| Crystal | Symmetry | System | lab value | Method | Calculated direct gap Eg,dir [eV] |
|---|---|---|---|---|---|
| Hf2S3Se3Zr | P3m1 | (0001) plane strained biaxially by -1.5% | - | TASK | 1.642 |
| ordered CdSe0.5Te0.5 | P3m1 | ε_biax = +1.6% in the (0001) plane, all other strains zero | - | DFT-HSE06 | 1.125 |
| Ag2TaNbO6 | R3 | - | - | PBE0 | 4.180 |
| cubic ZrO2 | Fm-3m | - | ZrO2 (monoclinic, P21/c): smallest direct gap = 5.3 eV (electron energy loss spectroscopy) | DFT-PBE | 3.751 |
| vacancy-ordered double perovskite Cl6Cs2Pb | - | - | - | DFT-PBE | 1.409 |
| cubic CaZrO3 | Pm-3m | - | - | GW (G₀W₀@PBEsol) | 5.454 |
| diamond cubic Si | Fd-3m | - | smallest direct gap = 3.4 eV (300 K) | DFT-r2SCAN | 2.748 |
| Na8O12SnTi3 | C2 | - | - | HSE03 | 4.423 |